Calculated properties

formula & symmetry & system & measured & theory & remark & result \\
\hline
DyZnAl & P-62m & - & - & mBEEF & - & total magnetic moment per atom 1.62 μ_B/atom \\
FeSi-type RuSi & P2_13 & - & band gap 0.31 eV (activated resistivity) & LDA & - & theoretical largest energy gap near the Fermi level 0.213 eV; theoretical E_gap (HOMO-LUMO) 0.213 eV \\
Pt2Nb & Immm & substitutional Bi on the Nb site, site fraction 1/9 & - & mBEEF & - & mean density of states in a window of roughly ±0.4 eV centred on EF 0.573 states/eV per atom \\
ordered Ba2Sn0.5Ge0.5P2 & P2_1 & - & - & PBEsol & - & ΔHf -0.86 eV/atom \\
Al3Ru & P4_2/mnm & (100) face, film thickness 9.7 Å & - & HSEsol & doubtful: it includes the strain energy of another functional's geometry & γ_surf 2.55 J m-2 \\
elpasolite ErNaRb2F6 & - & substitutional Lu on the Er site, site fraction 1/4 & - & r2SCAN & - & net spin magnetization integrated over the cell 9 Bohr magnetons; maximum spin magnetic moment on a single atom 2.874 Bohr magnetons \\
ordered W0.625Mo0.375 & P4/mmm & neutral missing W atom (site 1 of 3), supercell size: 32 atoms & - & HSE06 & - & mean density of states in a window of roughly ±0.4 eV centred on EF 0.440 states/eV per atom \\
ordered In0.2Ga0.8As0.2Sb0.8 & Imm2 & (100) face, film thickness 4.3 Å & - & HISS+SOC & - & theoretical band gap 1.82 eV \\
In4ScY3N8 & Cm & neutral O interstitial, 32-atom simulation cell, with respect to the elemental phases & - & HSE06 & doubtful: it includes the strain energy of another functional's geometry & E_form 0.04 eV \\
ReMoTaS6 & - & neutral missing S atom (next to 1 Re and 2 Ta) in a sheet, supercell size: 27 atoms & - & PBEsol & - & theoretical largest energy gap near the Fermi level 0.974 eV; theoretical E_gap (HOMO-LUMO) 0.974 eV \\
AgCeSi2 & Cmcm & (001) face, film thickness 4.1 Å & - & r2SCAN & doubtful: it includes the strain energy of another functional's geometry & γ_surf 1.20 J m-2 \\
AlSc2Ag3O6 & C2/m & - & - & r2SCAN+rVV10 & doubtful & harmonic mean of the directional hole effective masses 2.127 m_e \\
tetragonal InAgS2 & - & substitutional Zr on the Ag site, site fraction 1/10 & undoped InAgS2 (chalcopyrite, I-42d): band gap 1.9 eV (298 K, low-temperature form) & DSH & - & theoretical largest energy gap near the Fermi level 1.152 eV; net spin magnetization integrated over the cell 1 Bohr magnetons; maximum spin magnetic moment on a single atom 0.654 Bohr magnetons \\
CoZrSi & Pnma & substitutional Ta on the Zr site, site fraction 1/8 & - & HSE12s & - & mean density of states in a window of roughly ±0.4 eV centred on EF 0.426 states/eV per atom \\
stannite-type SnZnCu2S4 & - & substitutional Si on the Cu site, site fraction 1/8 & - & BEEF-vdW & - & theoretical largest energy gap near the Fermi level 0.529 eV; theoretical E_gap (HOMO-LUMO) 0.000 eV \\
SrMnSn & P4/nmm & neutral Sr vacancy, 24-atom cell, from the pure elements & - & SevenNet-l3i5 (machine-learned potential) & - & E_form 1.69 eV \\